Calculated properties

Task: estimate the MS2 result for In₄B₃P₇ (Cm) (remark: doubtful: it includes the strain energy of another functional's geometry).
Answer: ΔEf -0.07 eV/atom

Task: estimate the HSE03 result for a two-dimensional structure of WSSe (biaxial strain ε∥ = -1%) (remark: doubtful).
Answer: IP 5.36 eV

Q: What does DFT-PBEsol give for PdNiGe₂ (Pmn2₁)?
A: The longest Ge bond length in the first coordination shell is 2.880 Å.

Task: estimate the DFT (LDA) result for ordered In₀.₅Sc₀.₅N (P-4m2).
Answer: mean high-frequency relative permittivity 6.841

Q: What does DFT-PBEsol give for a two-dimensional structure of ordered MoS₁.₅Se₀.₅ (uniaxial Δa/a0 = +0.75%, with a the shortest lattice vector)?
A: The electron effective mass m* is 0.49 m₀.

Q: What does GFN1-xTB (tight binding) give for In₅GaN₆ (P3m1) (-1% axial strain in the [0001] direction)?
A: The V/N is 16.5 Å³ per atom.

Task: estimate the PET-OMat-S (machine-learned potential) result for MgMnZnN3 (Cc) (-2.4% biaxial strain in the (100) plane).
Answer: V/N 11.5 Å³ per atom

Task: estimate the DFT (LDA) result for ordered Mg₀.₈Zn₀.₂O (Immm).
Answer: lowest ω_opt(Γ) (< 0 if imaginary) 146.4 1/cm

Task: estimate the GLLB-SC result for Sr2TiSnO6 (I4/m) (+2% uniaxial strain along [110]).
Answer: calculated min. direct gap 4.898 eV

Task: estimate the DFT-PBEsol result for InF3 (R-3c) (remark: without LO-TO splitting).
Answer: highest optical phonon frequency at Γ 582 1/cm

Q: What does PBEsol+D3(BJ) give for InS (P-6m2)?
A: The V/N is 24.4 Å³ per atom.
In experiments on InS (Pnnm), the volume is 23.29 Å³/atom (diffraction).

Q: What does rVV10 give for PbSe (P63/mmc)?
A: The ΔEf is -0.43 eV/atom.
Experimentally, PbSe (Fm-3m) has a formation enthalpy of -102.9 kJ/mol (298 K).

Task: estimate the DFT-PBEsol result for a sheet of Sn2CrWTe6 (on the lattice of Ge2CrWTe6).
Answer: net magnetization 0.26 μ_B/atom

Task: estimate the DFT-PBEsol result for a two-dimensional structure of ZrVS₂Se₂.
Answer: average DOS within approximately ±0.2 eV of the Fermi level 0.521 states/eV per atom and degree of spin polarisation around EF 60.26 %

Q: What does optB88-vdW give for Hf2SeTe3 (P3m1)?
A: The average DOS within approximately ±0.2 eV of the Fermi level is 0.224 states/eV per atom.

Task: estimate the MACE-MPA-0 (machine-learned potential) result for CsSe₂O₆ (Fd-3m).
Answer: aggregate compressional wave velocity VP 6.059 km/s, polycrystalline transverse sound velocity 3.605 km/s and θD^el 494.4 K

Task: estimate the DFT-PBE result for Cd2SSe (Cm) (-1% biaxial strain in the (100) plane).
Answer: V/N 27.4 Å³ per atom

Task: estimate the LDA (VWN) result for WPCl (P-6m2) (pressurized to 2 GPa).
Answer: average DOS within approximately ±0.2 eV of the Fermi level 0.638 states/eV per atom

Task: estimate the HSEsol result for ScGa₃O₆ (P-3m1).
Answer: calculated min. direct gap 4.040 eV

Task: estimate the PBE+D3(BJ) result for NbW₂MoS₈ (P3m1) (+2% isotropic strain within the (0001) plane).
Answer: strain energy per atom 11.44 meV atom⁻¹ and mean in-plane normal stress in the tension-positive convention 5.248 GPa

Q: What does HSE06@PBE give for K₂GaBO₄ (F-43m) (pressurized to 7.5 GPa)?
A: The calculated band gap Eg is 5.59 eV.

Task: estimate the DFT-PBE result for ordered Hf₀.₅Ti₀.₅O₂ (Cmmm) (remark: without LO-TO splitting).
Answer: highest optical phonon frequency at Γ 777 1/cm

Q: What does DFT-PBEsol give for Cd2Hg2S3Te (P3m1)?
A: The calculated density is 6.476 g cm⁻³, the mean nearest-neighbour (NN) spacing is 2.564 Å, the unit-cell parameter a is 4.253 Å, the c is 13.91 Å and the mean bond length between the Hg site and its 4 nearest neighbours is 2.606 Å.

Q: What does WC give for Pt₂Al₃ (P-3m1)?
A: The average DOS within approximately ±0.2 eV of the Fermi level is 0.175 states/eV per atom.